Computed values

Sr2ZnWO6 (Fm-3m), at 2 GPa
functional: GGA-PBE
a: 8.004 Å
density: 6.742 g cm⁻³
average distance from each atom to its closest neighbor: 2.122 Å
min. O–1NN distance: 1.927 Å
maximum distance from O to its first-shell neighbors: 2.075 Å
relative change in volume ΔV/V_0: -1.412 %
measured: Sr2ZnWO6 (Fm-3m) at ambient pressure: a = 7.956 Å (diffraction)

MgZnO2 (P3m1)
functional: GGA-PBEsol
a: 3.268 Å
cell length c: 5.127 Å
density: 4.260 g cm⁻³
average distance from each atom to its closest neighbor: 1.973 Å

Ga2Al2GeO8 (C2/m)
functional: GGA-PBE
a: 12.24 Å
lattice parameter b: 3.005 Å
cell length c: 9.381 Å
density: 4.614 g cm⁻³
average distance from each atom to its closest neighbor: 1.825 Å
β angle of the conventional unit cell: 124.8 degrees

MgCd3Zn3O7 (Cm), -1.6% uniaxial deformation along [001]
functional: GGA-PBE
a: 14.93 Å
lattice parameter b: 3.415 Å
cell length c: 8.270 Å
density: 5.653 g cm⁻³
average distance from each atom to its closest neighbor: 2.053 Å
min. Zn–1NN distance: 1.985 Å

In3GaO6 (R3)
functional: DFT-LDA
a: 5.346 Å
cell length c: 14.08 Å
density: 7.293 g cm⁻³
average distance from each atom to its closest neighbor: 2.030 Å

Ag2InSbO5 (P4mm)
functional: GGA-PBE
a: 4.017 Å
cell length c: 8.351 Å
density: 6.558 g cm⁻³
average distance from each atom to its closest neighbor: 2.153 Å

LiNi2SnF9 (Cccm)
functional: PBE+U
a: 7.060 Å
lattice parameter b: 11.26 Å
cell length c: 7.626 Å

Nb3Mo3Co7 (R3m), -2% uniaxial deformation along [0001]
functional: DFT-LDA
a: 4.736 Å
cell length c: 24.71 Å
density: 10.16 g cm⁻³
average distance from each atom to its closest neighbor: 2.422 Å
min. Mo–1NN distance: 2.378 Å
maximum distance from Mo to its first-shell neighbors: 2.989 Å

FeZn13 (C2/m)
functional: r2SCAN meta-GGA
a: 10.62 Å
lattice parameter b: 7.450 Å
cell length c: 5.026 Å
density: 7.709 g cm⁻³
average distance from each atom to its closest neighbor: 2.537 Å
β angle of the conventional unit cell: 101.0 degrees
measured: a = 13.408, b = 7.605, c = 5.074 Å (X-ray diffraction, on the paper's own axes), density 7.18 g/cm³ (monoclinic)

Hf5CN4 (I4/mmm), -4.5% uniaxial deformation along [110]
functional: GGA-PBE
a: 3.159 Å
cell length c: 23.04 Å
density: 13.90 g cm⁻³
average distance from each atom to its closest neighbor: 2.174 Å
min. N–1NN distance: 2.174 Å
maximum distance from N to its first-shell neighbors: 2.338 Å

CoFe (R-3m)
functional: GGA-PBEsol
a: 2.480 Å
cell length c: 12.10 Å
density: 8.871 g cm⁻³
average distance from each atom to its closest neighbor: 2.473 Å
measured: CoFe (phase not stated): density 8031 kg/m³

Mg2V2Nb2O9 (P-3c1)
functional: PBE+U
a: 5.259 Å
cell length c: 14.39 Å

W4Se7Te (P3m1), biaxially strained by -1% in the (0001) plane
functional: PBE+D3(BJ)
a: 3.274 Å
cell length c: 25.93 Å
density: 9.770 g cm⁻³
average distance from each atom to its closest neighbor: 2.548 Å
min. Te–1NN distance: 2.704 Å
maximum distance from Te to its first-shell neighbors: 2.704 Å

CoNiSi4 (C2/m), biaxially strained by +2% in the (001) plane
functional: DFT-LDA
a: 12.70 Å
lattice parameter b: 3.825 Å
cell length c: 6.403 Å
density: 5.009 g cm⁻³
average distance from each atom to its closest neighbor: 2.294 Å
min. Co–1NN distance: 2.273 Å

Pb2SiSe4 (P2_1/c), biaxially strained by -0.75% in the (001) plane
functional: GGA-PBEsol
a: 8.397 Å
lattice parameter b: 7.082 Å
cell length c: 13.67 Å
density: 6.505 g cm⁻³
average distance from each atom to its closest neighbor: 2.469 Å
min. Se–1NN distance: 2.279 Å
measured: Pb2SiSe4 (P21/c): a = 8.567, b = 7.074, c = 13.616 Å (diffraction, on the paper's own axes)

Cs2SnBr3I3 (R3m), +2% biaxial strain in the (11-20) plane
functional: r2SCAN meta-GGA
a: 8.270 Å
cell length c: 20.05 Å
density: 4.281 g cm⁻³
average distance from each atom to its closest neighbor: 3.030 Å
min. Br–1NN distance: 2.640 Å
maximum distance from Br to its first-shell neighbors: 2.647 Å

HfZrGeSiO8 (I-4)
functional: GGA-PBEsol
a: 4.795 Å
cell length c: 10.48 Å
density: 6.872 g cm⁻³
average distance from each atom to its closest neighbor: 1.788 Å

Li2BC2 (I4/mmm)
functional: GGA-PBE
a: 2.889 Å
cell length c: 11.76 Å
density: 1.649 g cm⁻³
average distance from each atom to its closest neighbor: 1.738 Å

Sr2Cu2VF12 (P-1)
functional: PBE+U
a: 4.930 Å
lattice parameter b: 6.349 Å
cell length c: 8.894 Å

Ca3MnO4 (C2/m)
functional: GGA-PBEsol
a: 10.93 Å
lattice parameter b: 3.320 Å
cell length c: 5.742 Å
density: 3.869 g cm⁻³
average distance from each atom to its closest neighbor: 2.310 Å
β angle of the conventional unit cell: 99.73 degrees

InCu7O4 (P2/m)
functional: GGA-PBEsol
a: 4.272 Å
cell length c: 6.852 Å
density: 6.316 g cm⁻³
average distance from each atom to its closest neighbor: 1.885 Å
β angle of the conventional unit cell: 101.2 degrees

T1-phase sodium metaniobate
functional: r2SCAN meta-GGA
a: 7.714 Å
lattice parameter b: 7.802 Å
cell length c: 7.815 Å
density: 4.629 g cm⁻³
average distance from each atom to its closest neighbor: 2.074 Å
minimum pair distance r_min around Nb sites: 1.981 Å
measured: NaNbO3 (perovskite type): density 4.556 g/cm³ (X-ray cell volume)

Li2MnCoAs2 (P-4m2)
functional: GGA-PBE
remark: doubtful
a: 3.808 Å
cell length c: 6.227 Å
density: 5.106 g cm⁻³
average distance from each atom to its closest neighbor: 2.493 Å
min. Li–1NN distance: 2.688 Å
maximum distance from Li to its first-shell neighbors: 2.824 Å

Nb3Mn2Al13 (Cmmm)
functional: GGA-PBE
a: 3.824 Å
lattice parameter b: 38.04 Å
cell length c: 3.801 Å

SnMoS2Se2 (P3m1), biaxially strained by +0.75% in the (0001) plane
functional: r2SCAN+rVV10
a: 3.473 Å
cell length c: 25.04 Å
density: 5.545 g cm⁻³
average distance from each atom to its closest neighbor: 2.566 Å
min. S–1NN distance: 2.476 Å
maximum distance from S to its first-shell neighbors: 2.579 Å

TaP (I41md)
functional: GGA-PBEsol
a: 3.311 Å
cell length c: 11.29 Å
density: 11.38 g cm⁻³
average distance from each atom to its closest neighbor: 2.511 Å
measured: a = 3.319, c = 11.341 Å (NbAs type), density 11.1 g/cm³

InGaSnO5 (P2/m), biaxially strained by -4.5% in the (001) plane
functional: GGA-PBE
a: 10.57 Å
lattice parameter b: 3.113 Å
cell length c: 12.49 Å
density: 6.239 g cm⁻³
average distance from each atom to its closest neighbor: 1.948 Å
min. Sn–1NN distance: 1.986 Å

AlB3N3As (P3m1), at 1 GPa
functional: r2SCAN+D3(BJ)
a: 2.661 Å
cell length c: 14.07 Å
density: 3.394 g cm⁻³
average distance from each atom to its closest neighbor: 1.753 Å
min. As–1NN distance: 2.174 Å
maximum distance from As to its first-shell neighbors: 2.174 Å

AgFeZrF7 (Cmcm)
functional: PBE+U
a: 6.753 Å
lattice parameter b: 10.54 Å
cell length c: 8.186 Å

YScIn2N4 (Fmmm)
functional: GGA-PBE
a: 6.664 Å
lattice parameter b: 9.543 Å
cell length c: 13.22 Å
density: 6.629 g cm⁻³
average distance from each atom to its closest neighbor: 2.321 Å
min. N–1NN distance: 2.282 Å

WReS4 (P-6m2)
functional: rev-vdW-DF2
a: 3.182 Å
cell length c: 12.21 Å
density: 7.730 g cm⁻³
average distance from each atom to its closest neighbor: 2.411 Å

Sn7Si3 (Imm2), biaxially strained by +1% in the (001) plane
functional: GGA-PBEsol
a: 3.850 Å
lattice parameter b: 5.748 Å
cell length c: 21.81 Å
density: 6.300 g cm⁻³
average distance from each atom to its closest neighbor: 2.766 Å
min. Sn–1NN distance: 2.715 Å